## Rh2GeSb (space group Pmc21), (010) surface, terminated by Ge over Rh
r2SCAN results
work function: 4.42 eV

## SrBiO3 (space group P21/c), (001) surface, ending in O over 2 Sr, from the bulk band edges
HSE06 results
CBM depth below vacuum: 2.36 eV

## BaCoP (space group P4/nmm)
r2SCAN+rVV10 results
layer thickness z_max − z_min from atomic coordinates: 5.50 Å
layer strain upon isolation from the bulk: -0.2 %
interlayer spacing in the crystal: 9.83 Å
shortest interlayer contact: 5.06 Å

## Rh2CuGa (space group Fm-3m), (110) surface, terminated by Rh2CuGa over Rh2CuGa
r2SCAN results
work function: 4.91 eV

## m-zirconia, tantalum–germanium defect pair (Ta(Zr)–Ge(Zr))
HSE06 results
M_tot (q = +2): 1 Bohr magnetons
M_tot (q = +1): 0 Bohr magnetons
M_tot (q = -1): 0 Bohr magnetons

## hawleyite (cadmium sulfide), antisite sulfur on the cadmium sublattice (S(Cd))
r2SCAN with HSE06 band edges results
remark: further charges may be stable
E(1+/2+) - E_VBM: 0.24 eV
E_CBM - E(1+/2+): 1.87 eV
E(0/1+) - E_VBM: 0.83 eV
E_CBM - E(0/1+): 1.27 eV

## Mg2ZnSe2S (space group Cmc21), antisite sulfur on the selenium sublattice (S(Se)), at the defect's most favorable μ limit
r2SCAN with HSE06 band edges results
E_form at the VBM (q = +1): -0.01 eV
E_form at the VBM (q = 0): 0.13 eV

## IGZO (space group P2/m), nitrogen–magnesium defect pair (N(O)–Mg(Zn)), ordered alloy
HSE06 results
E_bind (Mg(Zn)^0 + N(O)^0 → (Mg(Zn)–N(O))^0, energy cost of separating the pair): -0.16 eV
E_bind (Mg(Zn)^0 + N(O)^1- → (Mg(Zn)–N(O))^1-, energy cost of separating the pair): -0.08 eV

## zinc-blende aluminum antimonide, beryllium-for-aluminum substitution (Be(Al))
r2SCAN+rVV10 with HSE06 band edges results
E(1-/0) - E_VBM: 0.06 eV
E_CBM - E(1-/0): 1.71 eV

## zirconium trisulfide (space group Cmcm), (170) surface, terminated by S over S, S, Zr, S and Zr, from the bulk band edges
r2SCAN+rVV10 results
valence band maximum below the vacuum level: 6.07 eV

## BaPtGe (space group P213), (111) surface, ending in Pt over 3 Ge
r2SCAN results
work function: 3.79 eV

## CuAl0.9Sc0.1O2 (space group R-3m), chemically disordered alloy
r2SCAN results
average aluminum–oxygen nearest-neighbour (NN) separation: 1.91 Å
average scandium–oxygen nearest-neighbour (NN) separation: 2.07 Å

## CaYRh2Ga (space group Imm2), (011) surface, terminated by Ca over Rh
r2SCAN results
work function: 3.18 eV

## Sr2InAlS5 (space group Cmc21), (010) surface, terminated by half a plane of S over S
r2SCAN results
outward relaxation of surface S atoms relative to the slab center: -0.06 Å

## PaSiBr (space group R-3m)
r2SCAN+rVV10 results
shortest Si–Si distance: 2.32 Å
dNN(Pa–Si): 2.93 Å
dNN(Pa–Br): 3.06 Å

## Cr3PtN (space group P-4m2), (101) surface, terminated by half a plane of Cr over CrPtN
r2SCAN results
average surface energy: 2.33 J m⁻²
azimuthally averaged mean surface stress (tensile > 0): 1.4 N/m

## AlSiO3 (space group P-31m), hydrogen interstitial (H(i)), at the defect's most favorable μ limit
r2SCAN with HSE06 band edges results
E_form at the VBM (q = +1): -0.75 eV
E_form at the VBM (q = 0): 3.24 eV
E_form at the VBM (q = -1): 6.61 eV
E_form at the VBM (q = -2): 13.44 eV
E_form at the VBM (q = -3): 20.65 eV

## Dy2Co7B3 (space group P6/mmm), (10-11) surface, ending in Dy over CoB and 3 Co
r2SCAN results
work function: 3.74 eV

## TaSe2 (space group Fmm2)
r2SCAN+rVV10 results
cell volume per atom: 22.6 Å³ per atom
observed: TaSe2 (P63/mmc): volume = 21.75 Å³/atom (diffraction)

## 2H-tungsten diselenide (space group P63/mmc), vacancy–nitrogen defect pair (Va(W)–N(Se))
HSE06 results
remark: N_Se–v_W(0) is lower with its parts further apart; shallow levels aren't counted
most positive stable charge state: 0 e

## gadolinium scandate (space group Pnma), Gd–Sc antisite pair, charge: 0
r2SCAN results
antisite pair formation energy (nearby sites): 1.75 eV

## TiCoAs (space group Pnma), dilute-limit Al incorporation
r2SCAN results
remark: it replaces As; with a chemical potential of -1.48 eV for the replaced atom
heat of solution ΔH_sol from the pure element: -0.15 eV

## double perovskite La2MgIrO6, (11-3) surface, terminated by O over 3 O
r2SCAN results
outward relaxation of surface O atoms relative to the slab center: -0.35 Å

## Sr2YAlTe5 (space group Cmc21), lithium-for-strontium substitution (Li(Sr)), Wyckoff position 4a (0, 0.12, 0.36)
r2SCAN+rVV10 with HSE06 band edges results
E(0/1+) - E_VBM: 0.15 eV
E_CBM - E(0/1+): 1.61 eV
E(1-/0) - E_VBM: 0.16 eV
E_CBM - E(1-/0): 1.60 eV

## K2NiF4-type La2NiO4, (001) surface, terminated by O over La
r2SCAN+U results
isotropic part of the surface stress tensor (positive for tension): 4.6 N/m

## MoGa4 (space group Im-3m), (110) surface, terminated by half a plane of Ga over MoGa2
r2SCAN results
outward relaxation of surface Ga atoms relative to the slab center: -1.06 Å

## alumina (space group R-3c), palladium hopping between interstitial positions, corundum, neutral
HSE06 results
Em in the (0 0 1) plane: 1.54 eV

## ZnBeTe2 (space group Pmn21), nitrogen-for-tellurium substitution (N(Te)), Wyckoff position 2a (0, 0.43, 0.86)
r2SCAN+rVV10 with HSE06 band edges results
E(1-/0) - E_VBM: 0.06 eV
E_CBM - E(1-/0): 2.51 eV

## V0.5Ti0.5N (space group Fm-3m), chemically disordered alloy
r2SCAN results
site-averaged size of the atomic-sphere spin moment on vanadium: 1.26 Bohr magnetons
site-averaged size of the atomic-sphere spin moment on titanium: 0.07 Bohr magnetons

## strontium zinc tantalate (space group P-3m1), (10-11) surface, terminated by half a plane of ZnO2 over SrO, from the bulk band edges
HSE06 results
valence band maximum below the vacuum level: 6.68 eV

## MgZn3S4 (space group P-43m), interstitial sulfur (S(i))
r2SCAN with HSE06 band edges results
zero-phonon line (ZPL) for electron capture at q = +1: 2.99 eV
relaxation energy for electron capture in charge state +1: 0.42 eV
avg. phonon energy (e⁻ capture at q = +1): 38 meV
Huang–Rhys factor (lower bound) for electron capture in the +1 charge state: 11.1
classical barrier height Eb for radiationless electron capture at defect charge +1: 3.89 eV
luminescence band maximum for radiative capture of an electron by the defect with charge +1: 2.57 eV

## Y2ZnS4 (space group Pnma), (121) surface, terminated by half a plane of S over S, half a plane of S and S, from the bulk band edges
HSE06 results
CBM depth below vacuum: 3.66 eV